Simulation summary

hybrid DFT (HSE06) gives TlSe-type InGaTe2 in I4/mcm (+1% uniaxial strain along [100]) a calculated E_g of 0.24 eV.
WC predicts that Pb2OPo in P4/nmm has a calculated E_g of 0.50 eV.
hybrid DFT (HSE06) gives Rh2CoSe6 in C2/m a calculated E_g of 0.00 eV.
HSE06@PBE predicts that AlInS3 in P63/mmc, no. 194 (+2% (10-10) biaxial strain, out-of-plane dimension fixed) has a calculated E_g of 1.85 eV.
DFT (r2SCAN) predicts that ferroelectric LiTaO3 in R3c (+3.38% shear strain between [0001] and [11-20]) has a calculated E_g of 4.27 eV. In the lab, unstrained LiTaO3 (R3c) shows a band gap of 4.5 eV (UV absorption edge).
DFT (LDA) predicts that C3H9ClSi in P21/m has a calculated E_g of 5.49 eV.
HSEsol gives Ni4PdCoPt2Si4 in Amm2, no. 38 a calculated E_g of 0.00 eV.
GW (G0W0 from r²SCAN) gives BTe3O3F15 in P63/m, no. 176 ((0001) plane strained biaxially by -1.5%) a calculated E_g of 9.07 eV.
r²SCAN-L gives CuAu-type PtNi ((100) plane strained biaxially by +1.2%) a calculated E_g of 0.00 eV. Experimentally, unstrained Pt0.5Ni0.5 (alloy, disordered fcc, Fm-3m) has a band gap of 0 eV (a metal, no gap).
GAM predicts that CSe2 in Pbcn (at 3 GPa) has a calculated E_g of 1.42 eV.
DFT-PBEsol predicts that SnFe3 in P63/mmc, no. 194 (at the lattice parameters of Fe3Ga) has a calculated E_g of 0.00 eV.
evGW0@r²SCAN gives Cs2GeI4 in I4/mmm, no. 139 a calculated E_g of 1.66 eV.